{"compound": "monoclinic Zr₂CuPdAl₂", "space_group": "C2/m, #12", "method": "hybrid DFT (HSE06)", "average DOS within approximately ±0.4 eV of the Fermi level [states/eV per atom]": 0.455, "spin polarization P close to the Fermi level [%]": 6.11, "maximum spin magnetic moment on a single atom [μB]": 0.762}
{"compound": "tetragonal MgFeO₂", "space_group": "I4₁/amd, #141", "method": "DFT-PBEsol", "lowest optical phonon frequency at Γ (imaginary shown as negative) [1/cm]": 143.5}
{"compound": "trigonal MgO", "space_group": "P3m1, #156", "system": "+2.4% shear strain between [1-100] and [11-20]", "experiment": "unstrained MgO (phase not stated): static permittivity = 9.8 (single crystal, 80 K, at 8 GHz)", "method": "DFT-PBEsol", "ε(0)": 6.0}
{"compound": "tetragonal Zr₄CuZn", "space_group": "P4/mmm, #123", "method": "DFT-PBEsol", "single-crystal elastic constant C33 [GPa]": 130.8, "single-crystal elastic constant C44 [GPa]": 67.95, "Poisson's ratio (Voigt–Reuss–Hill average)": 0.345, "aggregate compressional wave velocity V_P [km/s]": 4.809, "transverse elastic wave velocity in the polycrystal [km/s]": 2.338, "Debye temperature (elastic) [K]": 292.1}
{"compound": "cubic MnRuNiAl", "space_group": "F4̄3m, #216", "method": "PBEsol+DMFT", "long-time d-shell moment in the paramagnet (maximum over sites) [μB]": 3.342, "largest unscreened (instantaneous) d-shell local moment [μB]": 3.553}
{"compound": "α-V₂O₅", "system": "-1% biaxial strain in the (001) plane", "method": "HSE06+BSE", "lowest direct exciton binding energy [eV]": 1.235, "E_opt (first bright exciton) [eV]": 2.949}
{"compound": "tetragonal MnAu₂", "space_group": "I4/mmm, #139", "method": "DFT (r2SCAN)", "calculated E_g [eV]": 0.00}
{"compound": "tetragonal Mg₂HfZr₇Zn₂", "space_group": "I4mm, #107", "method": "MACE-MPA-0 (machine-learned potential)", "remark": "without LO-TO splitting", "top zone-centre optical mode [1/cm]": 228}
{"compound": "BeZn5Te6", "space_group": "P3m1", "method": "hybrid DFT (HSE06)", "calculated minimum direct band gap [eV]": 2.384}
{"compound": "TiNbMn2", "space_group": "P4/mmm", "method": "r2SCAN+rVV10", "average DOS within approximately ±0.2 eV of the Fermi level [states/eV per atom]": 0.547, "average band velocity magnitude at E_F [10⁵ m/s]": 4.721, "spin polarization P close to the Fermi level [%]": -51.43, "maximum spin magnetic moment on a single atom [μB]": 0.784}
{"compound": "tetragonal ThNBr", "space_group": "P4/nmm, #129", "method": "hybrid DFT (HSE06)", "remark": "doubtful: it relaxed to a cell whose proportions differ from the given one's by over 8%; without LO-TO splitting", "top zone-centre optical mode [1/cm]": 610}
{"compound": "monoclinic Rb₂SrCd₂S₄", "space_group": "C2/m, #12", "system": "+1% biaxial strain in the (001) plane", "method": "DFT-PBEsol", "ε(0)": 11.0}
{"compound": "orthorhombic MgZrTiO₅", "space_group": "Cmc2₁, #36", "method": "HSE06+BSE", "lowest direct exciton binding energy [eV]": 1.008, "E_opt (first bright exciton) [eV]": 4.068, "refractive index at 589 nm including excitonic effects": 2.147}
{"compound": "InS", "space_group": "Pnnm", "method": "r2SCAN+D3(BJ)", "ε(0)": 15.0}
{"compound": "IrPt2Al2", "space_group": "C2/m", "method": "r2SCAN+rVV10", "average DOS within approximately ±0.4 eV of the Fermi level [states/eV per atom]": 0.229}
{"compound": "tetragonal NiAg₂Si", "space_group": "I4/mmm, #139", "method": "BLYP", "atomic volume [Å^3/atom]": 16.2}
{"compound": "orthorhombic LiRhF₄", "space_group": "Cmmm, #65", "method": "HSE06+D3(BJ)", "calculated minimum direct band gap [eV]": 3.916, "m_h* (harmonic average over directions) [m0]": 3.768}
{"compound": "CrB4", "space_group": "Pnnm", "experiment": "CrB4 (Immm): volume = 7.45 Å³/atom (diffraction)", "method": "DFT-PBEsol", "atomic volume [Å^3/atom]": 7.2}
{"compound": "tetragonal PdNi₂Ga", "space_group": "P4/mmm, #123", "system": "-1.6% biaxial strain in the (110) plane", "method": "DFT (r2SCAN)", "lowest optical phonon frequency at Γ (imaginary shown as negative) [1/cm]": 133.4}
{"compound": "hexagonal ZrGe", "space_group": "P6₃/mmc, #194", "experiment": "ZrGe (Pnma): resistivity = 61.8 μΩ cm (298 K)", "method": "DFT (r2SCAN)", "electron-phonon resistivity at 300 K [micro-ohm cm]": 17.1}
{"compound": "monoclinic Ga₃AlNSb₃", "space_group": "Pm, #6", "method": "SOGGA11", "average DOS within approximately ±0.4 eV of the Fermi level [states/eV per atom]": 0.256}
{"compound": "tetragonal MgI₂", "space_group": "I4̄2d, #122", "method": "HSE06+BSE", "refractive index at 589 nm including excitonic effects": 2.130}
{"compound": "MoVRuC", "space_group": "P-3m1", "method": "DFT (r2SCAN)", "heat of formation [eV/atom]": -0.22}
{"compound": "tetragonal Al₂SbBi", "space_group": "I4̄2d, #122", "method": "DFT-PBEsol", "heat of formation [eV/atom]": 0.00}
{"compound": "monoclinic SrMg₂In₃Pd₂", "space_group": "Cm, #8", "method": "SevenNet-0 (machine-learned potential)", "bulk modulus [GPa]": 54}
{"compound": "cubic LuSeCl", "space_group": "F4̄3m, #216", "method": "DFT-PBEsol", "calculated E_g [eV]": 1.86}
{"compound": "orthorhombic WTiV₂C₄", "space_group": "Pmm2, #25", "method": "SevenNet-0 (machine-learned potential)", "lowest optical phonon frequency at Γ (imaginary shown as negative) [1/cm]": 84.95}
{"compound": "rhombohedral Ba₂SrIn₄O₉", "space_group": "R32, #155", "method": "DFT-PBEsol", "remark": "doubtful: the cell and its end members may not have kept one structure", "formation energy referenced to the R32 phases of Ba₃In₄O₉ and Sr₃In₄O₉ [meV/atom]": 12.78}
{"compound": "rhombohedral LaBr₂", "space_group": "R3m, #160", "system": "+1.2% biaxial strain in the (0001) plane", "method": "optB88-vdW", "remark": "doubtful: the average over energy may be far from the value at the Fermi level itself, and can even change the other way", "average DOS within approximately ±0.2 eV of the Fermi level [states/eV per atom]": 1.561}
{"compound": "hexagonal Ti₃Ir₂NiAl₃", "space_group": "P6̄2m, #189", "system": "+3% biaxial strain in the (0001) plane", "method": "BEEF-vdW", "atomic volume [Å^3/atom]": 15.5}
{"compound": "hexagonal Ti₄ZnInO₂", "space_group": "P6̄m2, #187", "system": "-2.4% biaxial strain in the (10-10) plane", "method": "r2SCAN+D3(BJ)-ATM+SOC", "average DOS within approximately ±0.2 eV of the Fermi level [states/eV per atom]": 0.625, "strain energy [meV/atom]": 13.36, "⟨σ_∥⟩ (tension positive) [GPa]": -6.872}
{"compound": "hexagonal Ti₂Ge", "space_group": "P6̄2m, #189", "method": "PET-OMat-S (machine-learned potential)", "heat of formation [eV/atom]": -0.62}